DFT results

PBEsol predicts that Al<sub>2</sub>AsSb [P4/mmm, tetragonal] (at 4 GPa) has a density of electronic states g(E) within roughly 0.2 eV on either side of the Fermi level of 0.492 states/eV per atom. PBE predicts that In<sub>5</sub>PdSn<sub>2</sub> [Pmm2, orthorhombic] has a density of electronic states g(E) within roughly 0.2 eV on either side of the Fermi level of 0.432 states/eV per atom. r²SCAN gives CsKMoF<sub>6</sub> [F-43m, cubic] a density of electronic states g(E) within roughly 0.2 eV on either side of the Fermi level of 0.822 states/eV per atom, a spin polarization P close to the Fermi level of 100 % and a largest single-site spin moment (m<sub>max</sub>) of 1.076 Bohr magnetons. r2SCAN+rVV10 predicts that Pt<sub>6</sub>GeSi<sub>2</sub> [P31m, trigonal] (+2.25% biaxial strain in the (0001) plane, other dimensions held) has a density of electronic states g(E) within roughly 0.2 eV on either side of the Fermi level of 0.167 states/eV per atom, a strain energy per atom of 17.51 meV atom⁻¹ and an average in-plane normal stress (+ tensile, − compressive) of 7.991 GPa. revPBE predicts that B2 PdAl (at 10 GPa) has a density of electronic states g(E) within roughly 0.2 eV on either side of the Fermi level of 0.311 states/eV per atom and a mean Fermi speed of 9.983 10⁵ m/s. PBEsol gives CaCu5-type LaCo<sub>5</sub> (at 3 GPa) a density of electronic states g(E) within roughly 0.2 eV on either side of the Fermi level of 1.557 states/eV per atom, a spin polarization P close to the Fermi level of -78.32 % and a largest single-site spin moment (m<sub>max</sub>) of 1.423 Bohr magnetons. Experimentally, LaCo5 (P6/mmm) at ambient pressure has an ordered moment of 1.6 μB (for Co, 293 K, time-of-flight neutron powder diffraction). optB88-vdW predicts that CdGePAs [R3m, rhombohedral] has a density of electronic states g(E) within roughly 0.2 eV on either side of the Fermi level of 0.210 states/eV per atom. r²SCAN gives Ga<sub>4</sub>C [P-43m, cubic] a density of electronic states g(E) within roughly 0.2 eV on either side of the Fermi level of 0.309 states/eV per atom. r²SCAN predicts that VSnS4 [Cmmm] (at 1.5 GPa) has a density of electronic states g(E) within roughly 0.2 eV on either side of the Fermi level of 0.264 states/eV per atom, a spin polarization P close to the Fermi level of 68.78 % and a largest single-site spin moment (m<sub>max</sub>) of 1.305 Bohr magnetons. AM05+SOC gives δ-WN [P-6m2, hexagonal] (+2.4% biaxial strain in the (0001) plane) a density of electronic states g(E) within roughly 0.2 eV on either side of the Fermi level of 0.560 states/eV per atom and a mean Fermi speed of 6.194 10⁵ m/s. WC predicts that hexagonal Ti<sub>3</sub>Sn has a density of electronic states g(E) within roughly 0.2 eV on either side of the Fermi level of 1.030 states/eV per atom. rSCAN predicts that Ta<sub>2</sub>WMo<sub>2</sub> [Fmmm, orthorhombic] has a density of electronic states g(E) within roughly 0.2 eV on either side of the Fermi level of 0.539 states/eV per atom. PBE predicts that SiSn [Cm, monoclinic] (+1.5% uniaxial strain along [010], other dimensions held) has a density of electronic states g(E) within roughly 0.2 eV on either side of the Fermi level of 0.067 states/eV per atom, a strain energy per atom of 1.790 meV atom⁻¹ and a uniaxial stress (tension positive) of 1.531 GPa. PBEsol gives NaLiTe2 [P63/mmc] (+1.5% biaxial strain in the (0001) plane, other dimensions held) (remark: doubtful) a density of electronic states g(E) within roughly 0.2 eV on either side of the Fermi level of 0.050 states/eV per atom. LDA gives Pt<sub>6</sub>TaGeSi [P-6, hexagonal] a density of electronic states g(E) within roughly 0.2 eV on either side of the Fermi level of 0.339 states/eV per atom. PBE+U predicts that CuFCl [F-43m, cubic] has a density of electronic states g(E) within roughly 0.2 eV on either side of the Fermi level of 1.409 states/eV per atom, a mean Fermi speed of 0.828 10⁵ m/s, a spin polarization P close to the Fermi level of -99.90 % and a largest single-site spin moment (m<sub>max</sub>) of 0.465 Bohr magnetons.